First-principles data

formula; symmetry; case; functional; theoretical band gap E_g [eV]; observed
(110)-oriented rock salt calcium telluride surface; Fm-3m, cubic; 11.1 Å film; HSE06; 2.09; bulk CaTe (Fm-3m): optical gap = 4.1 eV
(11-20)-oriented rhombohedral ordered Ge0.25Si0.75 surface; R3m, rhombohedral; 9.7 Å film, hydrogen-capped; HSE06@PBE; 1.65; -
SnGe2SeTe2; P3m1; -; rSCAN; 0.70; -
zinc telluride (ZnTe); -; (110) slab, 13.1 Å film; PBEsol; 1.49; bulk ZnTe (F-43m): band gap = 2.3 eV (bulk)